Computed values

| compound | symmetry | case | functional | E_f [eV/atom] | expt. |
|---|---|---|---|---|---|
| Nb3 O6 Sc1 | #189 | - | r2SCAN | -2.93 | - |
| CaFeO(AsO4) | P212121 | - | r2SCAN+U | -2.11 | - |
| Ti2RhCu2Ge2Si2 | Cmce | - | r2SCAN | -0.31 | - |
| Mg1 Nb2 Se4 | #58 | NM calculation | r2SCAN+rVV10 | -1.16 | - |
| Mg2(SO4)S | P2221 | - | r2SCAN+rVV10 | -2.00 | - |
| Ni3GeO5 | C2/m | - | r2SCAN+U | -1.44 | - |
| BaRhI6 | P-1 | no spin | r2SCAN | -0.92 | - |
| C3 Cr4 Nb2 | #62 | - | r2SCAN | -0.23 | - |
| NiCoScF7 | P21/c | - | r2SCAN+U | -3.09 | - |
| Cu3 O14 P4 Pd1 | #1 | - | r2SCAN+rVV10 | -1.78 | - |
| O6 Ru2 V1 | #14 | - | r2SCAN+U | -1.67 | - |
| Fe2 Pd1 S4 | #166 | - | r2SCAN+rVV10 | -0.33 | - |
| CaCuNiTe3 | Ama2 | - | r2SCAN | -0.55 | - |
| As2 In1 Ru1 | #31 | - | r2SCAN+rVV10 | -0.33 | - |
| Co15 La2 Ni2 | #166 | - | r2SCAN | 0.00 | - |
| delafossite CuFeO₂ | #166 | - | r2SCAN+U | -1.26 | formation enthalpy -512.9 kJ/mol (298 K, Kubaschewski's thermochemical tables) |
| O3 S1 Sc1 Ta1 | #2 | - | r2SCAN+rVV10 | -2.94 | - |
| As2 Ba2 Ge3 Mn2 Ni1 Zn4 | #139 | - | r2SCAN | -0.46 | - |
| CuIn2GeO6 | Amm2 | - | r2SCAN | -1.59 | - |
| Al1 Ca1 O2 | #2 | - | r2SCAN | -2.95 | - |
| N3 V1 W1 | #29 | - | r2SCAN+rVV10 | -0.80 | - |
| Al2 Ca1 Co1 Fe1 | #119 | - | r2SCAN | -0.01 | - |
| LaZrO2 | P2/c | - | r2SCAN | -2.94 | - |
| Ir1 Lu1 O4 | #58 | - | HSE06 | -1.91 | - |